Computed values

Formula, Space group, Method, Average volume per atom [Å^3/atom], observed
B1 Hf2 N1, Cmcm, r2SCAN, 12, -
Nb1 Te4 Zr4, I4/m, r2SCAN, 25, -
Sr3Pd2Sn7, Cmmm, r2SCAN, 27, -
Au1 Mg1 Na1, Pnma, r2SCAN, 22, -
P10 Si7 Sr1, P1, r2SCAN, 20, -
Sr3Co2O6, C2/c, r2SCAN+U, 13, -
Ba2 Li1 Rh1, R3m, r2SCAN+rVV10, 35, -
Ta3Al2N, P4132, r2SCAN, 14, -
Al10 Ge1 Mg1 N12, P-42m, HSE06, 11, -
O1 Se3 Te1, P1, r2SCAN+rVV10, 26, -
Ba2 Nb2 O10 Te1, Pbca, r2SCANh, 15, volume = 14.90 Å³/atom (diffraction)
Ti3Cu2, I4/mmm, r2SCAN, 15, -
Sn4 Sr1, Cmcm, r2SCAN, 29, "volume = 28.32 Å³/atom (293 K, diffraction)"
O5 Ti2 V1, C2/c, r2SCAN, 11, -
Cr2 O7 Sr3, I4/mmm, r2SCAN+U, 12, -
Nb2GeC MAX phase, P63/mmc, r2SCAN, 14, -
spinel CuIn5S8, -, r2SCAN, 22, -
Cd3 Se4 Zn1, P-43m, HSEsol, 26, -
Hf3 O8 Zr1, P1, r2SCAN, 12, -
NaTaO3, C2/m, r2SCAN+U, 14, NaTaO3 (Pnma): volume = 12.54 Å³/atom (diffraction)
F3 In2, C2/m, r2SCAN, 18, -
Ga1 S4 Y5, I4/m, r2SCAN, 22, -
Cu1 In1 Ti1, Cmcm, r2SCAN, 16, -
Ga2 Se1 Si1, I-42d, r2SCAN, 23, -
La10Sn4O3, I4/mmm, r2SCAN+rVV10, 27, -
Hg1 Mg1 Se2, Pmn2_1, HSEsol, 27, -
stannite-type Cu2HgGeTe4, -, HSEsol, 28, -
F6 Ni2 Sr1, P-31m, r2SCAN, 14, -
Y3InS6, Pnnm, r2SCAN, 21, -
Mg1 O6 Ti2 Zn1, R3, r2SCANh, 10, -
Au1 K5 P2, P6_3/mmc, r2SCAN, 32, volume = 32.18 Å³/atom (diffraction)
Bi1 Rh1 Sr1, Pnma, r2SCAN, 25, -